DFT results

Ga4PAs2Sb (space group Pmm2) by GFN1-xTB (tight binding) => V/N 25 A^3/atom
CdHgZn₃S₅ (space group Imm2, No. 44) by DFT (LDA) => formation energy -0.7 eV per atom
BiAuTe2 (space group R-3m) by DFT (PBEsol) (remark: doubtful) => ⟨ε∞⟩ 14.51, isotropically averaged refractive index n(λ → ∞) 3.808
Nb₆MoRh (space group Cmmm, No. 65) by hybrid DFT (HSE06) => near-Fermi-level density of states (DOS, window half-width ≈ 0.2 eV) 0.536 states/eV per atom, Voigt–Reuss–Hill shear modulus 72.68 GPa, Hill Young's modulus EH 195.6 GPa, ν (Hill average) 0.346, longitudinal wave velocity of the polycrystalline aggregate 5.741 km/s, transverse sound velocity vt of the polycrystalline aggregate 2.789 km/s
TePI (space group P3m1, No. 156) by DFT (LDA) => lowest ω_opt(Γ) (< 0 if imaginary) 91.15 cm^-1
BaZrAs2O8 (space group C2/m), on the lattice of BaTiAs2O8 by hybrid DFT (HSE06) => computed VBM–CBM gap 5.9 eV
CaMgTl2BrCl5 (space group P1), at 1 GPa by DFT (LDA) (remark: doubtful) => V/N 25 A^3/atom
SrAuAs (space group P6₃/mmc, No. 194) by TM => V/N 24 A^3/atom
HgTe (space group F-43m), +1.2% biaxial strain in the (001) plane by PET-MAD-S 1.6+D3(BJ) (machine-learned potential) => V/N 35 A^3/atom [lab value: unstrained HgTe (F-43m): volume 33.50 Å³/atom (diffraction)]
Sr₂SeH₂ (space group I4/mmm, No. 139), under +2.25% shear between [110] and [001] by PET-OMat-S (machine-learned potential) => ΔE vs. the undeformed cell 0.420 meV/atom, shear stress 0.291 GPa
ZnNiP (space group F4̄3m, No. 216) by LAK => formation energy -0.2 eV per atom
KSrP (space group F4̄3m, No. 216) by WC (remark: doubtful) => mh* (harmonic average over directions) 1.345 m_0
Cs₂KRbAu₂P₂ (space group Pm, No. 6) by DFT (r2SCAN) (remark: without LO-TO splitting) => ω_max(Γ) 303 cm^-1
TiAl₅ (space group R3̄c, No. 167) by MS1 => computed VBM–CBM gap 0.0 eV
Sn₃C (space group R3̄m, No. 166) by DFT (r2SCAN) => formation energy 0.7 eV per atom
Hf4NbMoC6 (space group C2/m) by BEEF-vdW => V/N 12 A^3/atom
Hf₂VS₃Te₃ (space group P3m1, No. 156), same cell size and shape as Hf₂NbS₃Te₃ by PBEsol+DMFT => computed VBM–CBM gap 0.0 eV
Ni2Al2Ge (space group P-3m1) by DFT (PBEsol) => near-Fermi-level density of states (DOS, window half-width ≈ 0.2 eV) 0.259 states/eV per atom, Voigt–Reuss–Hill shear modulus 83.57 GPa, Hill Young's modulus EH 211.1 GPa, elastic stiffness c11 249.7 GPa, elastic stiffness c12 118.3 GPa, elastic stiffness c13 78.45 GPa
Hf₂PtSe₃Te₃ (space group Cm, No. 8), under uniaxial strain of -1% in the [010] direction by rVV10 => lowest ω_opt(Γ) (< 0 if imaginary) 39.97 cm^-1
Hg₇S₂Se₂Te₃ (space group C2/m, No. 12) by optB88-vdW => computed VBM–CBM gap 0.0 eV
NbPt₄ (space group I4/m, No. 87) by MS1 => formation energy -0.6 eV per atom
Ca₆SiGeO₂ (space group Imm2, No. 44) by DFT (PBEsol) => V/N 20 A^3/atom
TiZr₃Nb₂N₆ (space group P6̄m2, No. 187) by hybrid DFT (HSE06) => lowest ω_opt(Γ) (< 0 if imaginary) 75.04 cm^-1
Nb2Fe3Sn2 (space group R3m) by DFT (PBEsol) => mh* (harmonic average over directions) 1.192 m_0